First-principles data

compound & symmetry & measured & theory & atomic volume [A^3/atom] \\
\hline
trigonal Ca$_2$PbS$_3$ & P$\bar{3}$m1, trigonal & - & r2SCAN & 24.4 \\
orthorhombic CrSBr & Pmmn, orthorhombic & - & r2SCAN+rVV10 & 22.2 \\
Fe2V4O13 & P4/mmm & Fe2V4O13 (P21/c): volume 14.66 Å³/atom (diffraction) & r2SCAN+U & 22.3 \\
Tl2CoI4 & P21 & - & r2SCAN+U & 41.1 \\
hexagonal ZrNiSn & P6$_3$/mmc, hexagonal & ZrNiSn (F-43m): volume 19.04 Å³/atom (diffraction) & r2SCAN & 18.2 \\
Pa8Ni6In & R-3 & - & r2SCAN & 19.6 \\
ZrCo6Ga6 & Immm & - & r2SCAN & 13.3 \\
cubic Ce$_2$EuO$_4$ & Fd$\bar{3}$m, cubic & - & r2SCAN & 18.6 \\
LiV2F6 & P312 & - & r2SCAN+U & 10.8 \\
cubic Pr$_2$Pd$_6$B & Fm$\bar{3}$m, cubic & - & r2SCAN+rVV10 & 17.0 \\
orthorhombic Gd$_4$BiO$_4$Cl & Cmmm, orthorhombic & - & r2SCAN+rVV10 & 19.2 \\
hexagonal Cs$_2$NiPdCl$_6$ & P$\bar{6}$m2, hexagonal & - & r2SCAN+U & 26.4 \\